| Compound | Space group | System | Method | Remark | Result | expt. |
|---|---|---|---|---|---|---|
| LaCoAl4 | Pmma | neutral Al vacancy (next to 2 Co), 24-atom cell, from the pure elements | PET-OMat-S (machine-learned potential) | - | formation energy 2.0 eV | - |
| ZrGeTe4 | Cmc21, orthorhombic | sheet, 1-layer slab | GLLB-SC | - | electron effective mass 0.49 mₑ | - |
| ordered Mg0.5Zn0.5Te | P-4m2, tetragonal | antimony at the tellurium position, 6.25% Sb-doped | PBEsol | doubtful: the moment doesn't fit the electron count, so bands are partly filled on this k-mesh | total spin magnetic moment of the cell 0.777 Bohr magnetons; max. atomic spin moment ms 0.171 Bohr magnetons | - |
| Sc2S2Se | I-4m2 | (100) surface, 5.7 Å film | PET-OMat-S (machine-learned potential) | - | surface formation energy 0.5 J/m2 | - |
| TiSi | Cmmm | (010) surface, 16.4 Å film | PBEsol | - | surface formation energy 1.4 J/m2 | - |
| B1 CdO(001) surface | - | slab thickness = 18.8 Å | r2SCAN | - | surface formation energy 0.8 J/m2 | CdO (Fm-3m): mean surface energy 0.5 J/m² (rough surface enthalpy from heat of dissolution of powder, heat of solution calorimetry) |
| SrCl2(100) surface | Pnnm, orthorhombic | slab thickness = 6.6 Å | HSE06@PBE | - | calculated Eg 6.4 eV | bulk SrCl2 (Fm-3m): band gap 7.5 eV (Cl K and L2) |
| PbSiGe2(100) surface | Pmn21, orthorhombic | slab thickness = 10.5 Å | PBE | doubtful | average DOS within approximately ±0.2 eV of the Fermi level 0.151 states/eV per atom | - |
| SnPb3Ge4 | I-42m, tetragonal | - | PET-OMAD-S (machine-learned potential) | - | atomic volume 31 Å3/atom | - |
| tetragonal Fe2As | P4/nmm | (100) surface, 9.2 Å film | LDA | - | total magnetic moment per atom 1.4 Bohr magnetons per atom | - |
| Al2Ga2P2AsSb(010) surface | Cm, monoclinic | slab thickness = 6.0 Å | PBEsol | - | nearest-neighbor distance averaged over all atoms 2.395 angstrom; slab thickness between the outermost nuclei 4.877 angstrom; shortest interatomic distance d_min 2.320 angstrom | - |
| Li6CdTl5 | P3m1, trigonal | - | PBE | - | average DOS within approximately ±0.4 eV of the Fermi level 0.377 states/eV per atom | - |